DFT results

compound; symmetry; case; functional; remark; result; measured
YMnOTe2; C2/m; -; DFT-PBEsol; -; "mass density 6.641 g/cc; avg. NN distance r_NN 2.412 Å; lattice parameter along the a axis 11.69 Å; lattice parameter b 3.846 Å; c 9.255 Å; β (conventional cell) 94.30 degrees"; -
niobium monosulfide; P-6m2, No. 187; +2.25% biaxial strain in the (0001) plane, other dimensions held; rSCAN; -; calculated energy gap 0.0 eV; -
SnNi3; I4/mmm, No. 139; -; r2SCAN-L; -; N(E) within ~0.2 eV of E_F 0.926 states/eV per atom; -
RbCrTe2; C2/c, No. 15; -; DFT-PBEsol; doubtful: it relaxed to a cell whose proportions differ from the given one's by over 8%; E_f -0.3 eV atom⁻¹; -
scandium phosphide; P63/mmc, No. 194; started as NiAs type; SOGGA; -; E_f -1.4 eV atom⁻¹; ScP (Fm-3m): formation enthalpy = -343 kJ/mol, or -1.78 eV/atom (298 K, Knudsen effusion at 1767-2209 K)
Mn4CoAl5; P4/mmm; -; WC; -; net magnetization 0.9 μB/atom; -
Cs2SnCl5Br; I4mm, No. 107; on the lattice of Cs2GeCl5Br; DFT (LDA); doubtful; hole effective mass (harmonic mean over directions) 1.240 m_0; -
Fe2Pt; C2/m; at 6 GPa; PBEsol+DMFT; -; "maximum long-time d-shell magnetic moment in the paramagnetic phase 2.395 μ_B; largest instantaneous d-electron local moment 2.690 μ_B"; -
PtCo3Ga4; R3; -; SevenNet-l3i5 (machine-learned potential); -; bulk elastic modulus 153 GPa; -
2H-MoTe2; P63/mmc; +2.25% shear strain between [1-100] and [0001]; rVV10; -; "strain energy 0.675 meV atom⁻¹; shear stress σ_s 0.359 GPa"; -
Y2Ni4AlGe3; P-4m2; -3% uniaxial strain along [100]; DFT (r2SCAN); -; volume per atom 16 A^3/atom; -
Ni9BiSb2O3; P-3m1, No. 164; +2.4% shear strain between [0001] and [1-100]; PET-MAD-S 1.6 (machine-learned potential); -; "strain energy 0.685 meV atom⁻¹; shear stress σ_s 0.679 GPa"; -
BaSiN2; I-42d; -; hybrid DFT (HSE06); -; E_f -1.2 eV atom⁻¹; -
AlB2-type niobium diboride; -; -; LDA+SOC; -; calculated energy gap 0.0 eV; band gap = 0 eV (AlB2 type, a metal, no gap)
CsRbOsO4; I-4, No. 82; -; CHGNet 0.3.0+D3(BJ) (machine-learned potential); -; volume per atom 27 A^3/atom; -
CoPd5; R32, No. 155; -; DFT (LDA); -; "N(E) within ~0.2 eV of E_F 1.398 states/eV per atom; spin polarisation of the electronic states near the Fermi level -61.91 %; largest local magnetic moment (spin contribution) 2.097 μ_B"; -
BaCa2Hg4; Immm, No. 71; -; hybrid DFT (HSE06); -; calculated energy gap 0.0 eV; -
YOI; R-3m; -1.2% biaxial strain in the (0001) plane; SevenNet-l3i5+D3(BJ) (machine-learned potential); -; volume per atom 23 A^3/atom; -
Pb3GeO; Pm-3m, No. 221; -; MACE-MPA-0 (machine-learned potential); -; "isotropic shear modulus μ (Hill approximation) 15.76 GPa; E_VRH 43.98 GPa; elastic stiffness constant C11 106.8 GPa; elastic stiffness constant C12 52.02 GPa; elastic stiffness constant C44 10.70 GPa; Poisson's ratio (Voigt–Reuss–Hill average) 0.396"; -
Sr2ScBiSn2O9; Cmmm, No. 65; -; DFT-PBEsol; -; volume per atom 13 A^3/atom; -
V4CrMn; P4/mmm, No. 123; +2.4% biaxial strain in the (100) plane; DFT (r2SCAN); -; volume per atom 13 A^3/atom; -
PbSn4HgSe6; P2/m, No. 10; +3% biaxial strain in the (010) plane; DFT-PBEsol; -; volume per atom 27 A^3/atom; -
TaIr7; Fm-3m, No. 225; -; DFT-PBEsol; -; E_f -0.3 eV atom⁻¹; -
TaBAsO; P4/nmm, No. 129; -; SCAN+rVV10; -; N(E) within ~0.2 eV of E_F 0.431 states/eV per atom; -
In7Te; Fm-3m; +1.5% uniaxial strain along [110], other dimensions held; DFT (r2SCAN); -; "avg. NN distance r_NN 3.400 Å; smallest first-neighbour distance of indium 3.400 Å; maximum first-shell bond length around indium 3.451 Å"; -
CaLaGaSn; Amm2, No. 38; -; r2SCAN+SOC; -; volume per atom 29 A^3/atom; -
Mn3Co3Ni2; Immm; -; DFT-PBEsol; doubtful; net magnetization 1.6 μB/atom; -
Y5ScNi2Zn4; C2/m, No. 12; +3% biaxial strain in the (001) plane, other dimensions held; hybrid DFT (HSE06); -; calculated energy gap 0.0 eV; -
FeV2S6; C2/m; +2% uniaxial strain along [010]; optB88-vdW; -; calculated energy gap 0.0 eV; -
C4Se6; P21/c, No. 14; -; MGGAC; -; calculated energy gap 1.5 eV; -
PtIrCu2Al2; Fmm2, No. 42; -; DFT-PBEsol; without LO-TO splitting; top zone-centre optical mode 395 1/cm; -
MnBeSe2; I-42d, No. 122; -; DFT-PBEsol; not the ground state; net magnetization 1.2 μB/atom; -